HSE06 hybrid DFT run on Hf2S2SeTe [Pm], Pm order with 40% unlike pairs (remark: doubtful: it includes the strain energy of another functional's geometry) finished: energy relative to the Pm order with 60% unlike pairs = -9.141 meV/atom
HSE06 hybrid DFT run on Ge2Ga2Se5 [P-3m1, no. 164] finished: density of states within about 0.2 eV of the Fermi level = 0.078 states/eV per atom
HSE06 hybrid DFT run on Ti5Ta [P-62m, no. 189], +2.4% uniaxial strain along [0001] finished: computed band gap = 0.00 eV
DFT (PBEsol) run on NbIrGa5 [P4/mmm, no. 123], on the lattice of ZrIrGa5 finished: density of states within about 0.2 eV of the Fermi level = 0.491 states/eV per atom
MS-B86bl run on CoPd4Al5 [P4/mmm, no. 123] finished: density of states within about 0.2 eV of the Fermi level = 0.308 states/eV per atom, spin polarisation near the Fermi level = 3.74 %, largest spin moment on one atom = 0.901 μB
HSE06 hybrid DFT run on CsCl-type VRu, at 12 GPa finished: volume = 12.6 Å³ per atom [measured: VRu (Pm-3m) at ambient pressure: volume = 13.50 Å³/atom (diffraction)]
GFN1-xTB (tight binding) run on SnGe3 [R3m], at 1.5 GPa finished: volume = 25.7 Å³ per atom
WC run on La2Ni3ZnSb4 [P-4m2, no. 115] (remark: doubtful: it includes the strain energy of another functional's geometry) finished: energy of formation = -0.56 eV per atom